Computed values

As measured, bulk V (Im-3m) has a band gap of 0 eV (a metal, no gap). According to DFT-HSE06, a (111)-oriented surface of bcc vanadium (3.4 Å thin film) has a calculated bandgap energy of 0.00 eV. At the optB86b-vdW level, the (100) surface of ScBiS3 [P21/m] (6.1 Å film) (remark: doubtful: it includes the strain energy of another functional's geometry) shows a γ_surf of 0.48 J m-2. At the DFT-PBEsol level, a (001)-oriented surface of NiCu3 [Pmmn, orthorhombic] (17.2 Å thin film) shows a D(E) averaged from about 0.2 eV below to about 0.2 eV above EF of 0.452 states/eV per atom. At the DFT-HSE06 level, a film, in (010) orientation, of W2Ga2Al7 (thickness t ≈ 12 Å (ordered-cell indices), Cd substitution at the outermost Ga sites) shows a calculated bandgap energy of 0.00 eV. According to r²SCAN+D3(BJ)-ATM, a (110)-oriented surface of ZnAl3 [P4/mmm, tetragonal] (6.0 Å thin film) has a work function of 4.57 eV. At the DFT-r2SCAN level, a (110)-oriented surface of WSnS3Te [Imm2, orthorhombic] (10.5 Å thin film) shows a D(E) averaged from about 0.2 eV below to about 0.2 eV above EF of 0.188 states/eV per atom. According to DFT-HSE06, a neutral Al monovacancy (V_Al) (next to 8 Al, 2 Sc and 2 Ti) in ScTiAl6 [P4/mmm, tetragonal] (32-atom host supercell) has a D(E) averaged from about 0.4 eV below to about 0.4 eV above EF of 0.288 states/eV per atom. At the DFT (LDA) level, the (110) surface of MnAgAl2 [P4/mmm] (5.9 Å film) shows a work function of 4.52 eV. According to HSE03, a (110)-oriented surface of MnRhNiGa [F-43m, cubic] (4.2 Å thin film) has a calculated bandgap energy of 0.00 eV. According to DFT-r2SCAN, Br substituting for Se in HgGa4As4Se [R3m] (1 in 4) has a lattice constant a of 4.063 Å, a c-axis lattice parameter of 50.94 Å, an average of the 4 shortest interatomic distances from the doping site of 2.901 Å and a volume change per atom of 1.647 %. At the DFT (LDA) level, a (100)-oriented surface of ScCoBN [P4/nmm, tetragonal] (4.9 Å thin film) shows a D(E) averaged from about 0.2 eV below to about 0.2 eV above EF of 0.745 states/eV per atom. According to DFT-r2SCAN, CdZnGe2As4 [I-4, tetragonal] has a B0 of 65 GPa.